Calculated properties

When a sodium-on-zirconium substitution in Hf$_{2}$ZrIrAu$_{2}$Al$_{3}$ (#38) (1 in 4) is calculated with DFT (LDA) (remark: doubtful: it includes the strain energy of another functional's geometry), the substitution energy is 2.21 eV. Measurements on Yb5Si3 (P63/mcm) find a formation enthalpy of -386.4 kJ/mol (298 K, Knudsen effusion mass spectrometry and weight loss). When Yb$_{5}$Si$_{3}$ (#193) is calculated with PET-OMat-S (machine-learned potential), the formation energy is -0.74 eV per atom. When HfAgZn (P4/nmm) is calculated with SevenNet-0 (machine-learned potential) (remark: doubtful: it relaxed to a cell whose proportions differ from the given one's by over 8%), the volume is 18.3 Å3/atom. When Ag$_{3}$InTiSe$_{4}$ (#215) is calculated with DFT (r2SCAN), the formation energy is -0.55 eV per atom.